Experiment gives GaTe (C2/m) a band gap of 1.67 eV (nanostructure, 4 layers, room-temperature photoluminescence peak). We ran r2SCAN on an ultrathin sheet of GaTe (R-3m) (2 layers) and found that its computed bandgap energy is 1.19 eV. When a (001) slab of Tl2CdGeS4 (I-42m) (9.7 Å film) is calculated with HSE06, the computed bandgap energy is 0.21 eV. We ran MVS on Sr3MgIn2 (P2/m) and found that its computed bandgap energy is 0.00 eV. When a (110) slab of Rb2KOCl (Cmcm) (11.8 Å film) is calculated with HSE12s, the computed bandgap energy is 1.80 eV.